First-principles data

[revPBE] Fe4RhCo3 (space group P4/mmm): theoretical band gap = 0.0 eV
[PBE+U] InCuO (space group C2/c), at 8 GPa: theoretical band gap = 0.0 eV
[rev-vdW-DF2] MoSSe (space group P-3m1), -4.5% biaxial strain in the (0001) plane: theoretical band gap = 0.8 eV [experimental value: MoSSe (P3m1): optical gap 1.78 eV (film, 1 layer, 0 K, photoluminescence of the neutral exciton)]
[HSE06@PBE] BaHfS3 (space group P63/mmc): theoretical band gap = 1.1 eV